## RuNi$_2$Al$_3$ in P$\bar{3}$m1, No. 164, -0.75% biaxial strain in the (11-20) plane
DFT (PBEsol) results
volume: 12 Å³ per atom

## MgAl$_2$O$_4$ in Cmce, No. 64
DFT (r2SCAN) results
volume: 10 Å³ per atom
experimental value: MgAl2O4 (Fd-3m): volume 9.87 Å³/atom (diffraction)

## Au$_3$Ni$_4$In$_2$ in C2/m, No. 12, +2% biaxial strain in the (001) plane
hybrid DFT (HSE06) results
volume: 15 Å³ per atom

## ZnIn2Se4 in P-42m
DFT (PBEsol) results
volume: 27 Å³ per atom
experimental value: ZnIn2Se4 (I-4): volume 26.60 Å³/atom (diffraction)

## BeZn$_3$TeS$_3$ in R3m, No. 160
DFT (PBEsol) results
volume: 20 Å³ per atom

## Ti3RuZn2 in I4/mmm, I4/mmm order with 56% unlike pairs
DFT (PBEsol) results
volume: 15 Å³ per atom

## La$_2$Te$_2$S in R$\bar{3}$m, No. 166, -1.5% biaxial strain in the (0001) plane
HSE06+D3 results
volume: 35 Å³ per atom

## In$_2$Al$_2$NAs$_3$ in P3m1, No. 156
vdW-DF-C09 results
volume: 23 Å³ per atom